Computed values

HfWAlC (P-6m2) / r²SCAN (remark: doubtful: the k-mesh, or the interpolation on it, may be too coarse) / electron-phonon coupling constant λ 0.869
marshite (copper(I) iodide) / WC / theoretical band gap 1.15 eV [lab value: band gap 2.95 eV]
zinc-blende indium phosphide, -0.5% uniaxial strain along [111] / GFN1-xTB (tight binding) / energy relative to the unstrained cell 0.168 meV/atom / uniaxial stress, positive in tension -0.422 GPa
wurtzite CdS (P63mc) / PET-OMat-S (machine-learned potential) / formation energy -0.65 eV per atom [lab value: formation enthalpy -149.4 kJ/mol (hexagonal, 298 K)]
α-tungsten, -2% biaxial strain in the (001) plane / PBEsol / resistivity times mean free path, ρλ (in the basal plane) 7.244 10⁻¹⁶ Ω m² / resistivity times mean free path, ρλ (along c) 7.460 10⁻¹⁶ Ω m² / energy relative to the unstrained cell 23.94 meV/atom / mean in-plane stress, positive in tension -12.88 GPa
trigonal AlYN2 (P3m1, no. 156), +3% biaxial strain in the (0001) plane, other dimensions held / r²SCAN (remark: doubtful) / hole mass (harmonic mean over directions) 2.884 m_e
2H-silicon carbide (P6_3mc, no. 186), +0.5% biaxial strain in the (10-10) plane / HSE06@PBE / theoretical band gap 3.16 eV [lab value: unstrained SiC (2H, P63mc): band gap 3.2 eV]
rhombohedral InBPSb (R3m, no. 160), +3% biaxial strain in the (0001) plane / PBEsol / elastic constant C33 163.4 GPa / elastic constant C44 36.92 GPa / energy relative to the unstrained cell 18.33 meV/atom / mean in-plane stress, positive in tension 4.462 GPa / Poisson's ratio (Hill average) 0.220 / longitudinal speed of sound in a polycrystal 4.828 km/s
Ba2MoWO8 (I-4) / PBEsol / static dielectric constant 9.7
4H-Ag (P63/mmc) / r²SCAN / density of states within about 0.2 eV of the Fermi level 0.261 states/eV per atom / mean Fermi velocity 14.39 10⁵ m/s / Drude plasma energy (mean over directions) 9.192 eV / Drude plasma energy (in the basal plane) 9.191 eV / Drude plasma energy (along c) 9.194 eV / resistivity times mean free path, ρλ (mean over directions) 8.553 10⁻¹⁶ Ω m² [lab value: Ag (Fm-3m): plasma energy 9 eV, plasma energy 9.2 eV (Drude fit with constant interband permittivity), plasma energy 8.81 eV]
wurtzite aluminum nitride (P6_3mc, no. 186), +1% biaxial strain in the (10-10) plane / GLLB-SC / hole mass (harmonic mean over directions) 0.734 m_e
A15 SnV3 / LDA / density of states within about 0.2 eV of the Fermi level 1.534 states/eV per atom
cubic strontium fluoride (Fm-3m, no. 225) / PBEsol / volume 15.9 Å³ per atom [lab value: volume 15.54 Å³/atom (diffraction)]
trigonal WSiC2 (P3m1, no. 156) / PBEsol / elastic constant C13 131.1 GPa / elastic constant C33 495.7 GPa / elastic constant C44 72.27 GPa / Drude plasma energy (mean over directions) 3.832 eV / Drude plasma energy (in the basal plane) 3.766 eV / Drude plasma energy (along c) 3.959 eV
trigonal HfZr2C3 (P-3m1, no. 164) / PBEsol+SOC / density of states within about 0.2 eV of the Fermi level 0.141 states/eV per atom
cubic CuSc (Pm-3m, no. 221), on the lattice of ScAu / PET-OMAD-S (machine-learned potential) / shear modulus (Hill average) 30.82 GPa / Young's modulus (Hill average) 78.08 GPa / elastic constant C11 88.22 GPa / elastic constant C12 39.54 GPa / elastic constant C44 36.10 GPa / Poisson's ratio (Hill average) 0.267